| Formula | Space group | Theory | Volume [Å³/atom] | lab value |
|---|---|---|---|---|
| Na2W2O7 | Cmce | PBE+U | 15 | volume = 14.36 Å³/atom (diffraction) |